Simulation summary

PET-OMat-S (machine-learned potential) gives tetragonal MgCoB [P4/nmm] a stiffness matrix element C44 of 72.53 GPa, a polycrystalline Poisson's ratio ν (Hill average) of 0.207, a longitudinal acoustic velocity (polycrystalline average) of 6.733 km/s, a vt (polycrystal) of 4.094 km/s and a ΘD (elastic) of 593.1 K.
HSE gives VRuAgZn [F-43m] (on the lattice of VRuRhZn) a calculated E_gap of 0.00 eV.
r²SCAN predicts that hexagonal PdInO2 [P6_3/mmc] has a calculated density of 7.512 g/cm^3, an avg. NN distance rNN of 2.053 Å, a lattice constant a of 3.222 Å, a unit cell dimension c of 12.45 Å and an average of the 6 shortest interatomic distances from the In site of 2.159 Å.
PET-MAD-S 1.6 (machine-learned potential) predicts that monoclinic MgCuZn [Pm] (remark: doubtful) has a volume of 14.8 A^3/atom.
HSE gives tetragonal zirconium germanate (ZrGeO4) [I4_1/a] (under biaxial strain of -0.8% in the (100) plane) a calculated min. direct gap of 5.985 eV, a strain energy of 1.656 meV per atom and a half-trace of the in-plane stress tensor (compression negative) of -3.229 GPa.
B3PW91 gives orthorhombic Ga2PAs [Pmc2_1] a calculated E_gap of 2.14 eV. As measured, Ga2PAs (alloy, F-43m) has a band gap of 2.0 eV (300 K).
GGA-PBEsol gives cubic LiPdGa2 [Fm-3m] a D(E) averaged from about 0.2 eV below to about 0.2 eV above EF of 0.229 states/eV per atom, an average Fermi velocity of 10.57 10⁵ m/s, a direction-averaged Drude plasma frequency of 7.152 eV and a directionally averaged resistivity–mean free path product of 11.08 10⁻¹⁶ Ω m².
N12 predicts that orthorhombic Al3GaN2As2 [Cmm2] has a calculated E_gap of 0.00 eV.